Within HSE03, Cd2 In1 Sc3 (#123) is found to have a computed band gap of 0.00 eV. Ni4Ag5Cu (P4/mmm) was studied in DFT-HSE06, where its computed band gap equals 0.00 eV. SnSiO4 (Cc) was studied in PBE0@PBE, where its computed band gap equals 5.64 eV. Pb2 S1 Se7 Sn6 (#8) (+2% biaxial strain in (010), no Poisson relaxation) was studied in rev-vdW-DF2, where its computed band gap equals 0.57 eV. Within DFT-HSE06, Al1 Ga4 In2 P7 (#160) (under 1.5 GPa pressure) is found to have a computed band gap of 2.02 eV. Within HISS, Li1 Nb13 O33 (#12) is found to have a computed band gap of 3.95 eV. Within DFT (LDA), Cd1 N2 Zr1 (#141) is found to have a computed band gap of 0.55 eV. Cu1 Ga2 Mn1 Rh2 Ti2 (#115) was studied in HSE12+SOC, where its computed band gap equals 0.00 eV. Sn6C5Si5 (P3m1) was studied in DFT-HSE06, where its computed band gap equals 0.00 eV. Within GLLB-SC, Ga1 N4 Sc2 Y1 (#1) (P1 atomic arrangement with 54% mixed pairs) is found to have a computed band gap of 2.07 eV. Within GW (G0W0 from r2SCAN), SrCu2SiS4 (P-42c) is found to have a computed band gap of 1.60 eV. Experimentally, SrCu2SiS4 (trigonal) has a band gap of 3.04 eV. RbPbP (P63mc) (on the lattice of RbPbAs) was studied in DFT-r2SCAN, where its computed band gap equals 0.67 eV. Within DFT-HSE06, Pu1 Tl3 (#221) (+3% (111) biaxial strain) is found to have a computed band gap of 0.00 eV. C6H11NO2 (#33) (under 6 GPa pressure) was studied in rVV10, where its computed band gap equals 4.41 eV. Na1 P2 Tl1 Zn2 (#164) was studied in DFT-HSE06, where its computed band gap equals 1.04 eV. Ag1 Ga1 Y1 (#12) was studied in HSE12s+SOC, where its computed band gap equals 0.00 eV. Au2 Be1 Ge1 Se4 (#40) was studied in DFT-HSE06, where its computed band gap equals 0.00 eV. Within DFT-HSE06, α-SnSe (#62) (under +4.5% shear between [100] and [001]) is found to have a computed band gap of 1.06 eV. Experiment gives unstrained SnSe (Pnma) a band gap of 0.88 eV (polycrystal, 95% dense, UV-Vis-NIR reflectance). Ag3NbSe2Te2 (Fmm2) was studied in DFT-r2SCAN, where its computed band gap equals 0.54 eV. Within r2SCAN+D3(BJ), C8H10Sb2 (#14) is found to have a computed band gap of 0.16 eV. An ultrathin sheet of Bi1 Cl1 Te1 was studied in DFT-r2SCAN, where its computed band gap equals 2.09 eV. Within r2SCAN+D3(BJ), C4H12Br4FeAs (#216) is found to have a computed band gap of 1.87 eV. Ti2PtSe6 (C2/m) (at 3 GPa) was studied in HSE06+D3(BJ), where its computed band gap equals 0.00 eV. Ag1 Ru5 Ta4 (#12) was studied in HISS, where its computed band gap equals 0.00 eV. GeClBr (C2/m) was studied in DD-PBE0, where its computed band gap equals 3.79 eV. Within DFT-HSE06, Br1 Cl1 H4 Hg2 N2 (#25) (-2.4% (001) biaxial strain) is found to have a computed band gap of 3.57 eV. Cu4 Nb1 Ti4 W3 (#42) was studied in DFT-HSE06, where its computed band gap equals 0.00 eV. Within DFT-HSE06, LuZrSbO6 (P312) (on the lattice of LaZrSbO6) is found to have a computed band gap of 4.45 eV. Within DFT-PBEsol, C4 Hf1 Ti5 (#156) (under 4 GPa pressure) is found to have a computed band gap of 0.00 eV. Within DFT-PBEsol, HfZrMn4 (F-43m) (spins tetrahedral) is found to have a computed band gap of 0.00 eV. O1 Sn1 (#31) (-1% (100) biaxial strain) was studied in HSE06+D3(BJ), where its computed band gap equals 1.77 eV. In the lab, unstrained O1 Sn1 (P4/nmm) shows a band gap of 0.7 eV. Within DFT-HSE06, RbPrSe2 (R-3m) (at 0.5 GPa) is found to have a computed band gap of 0.00 eV.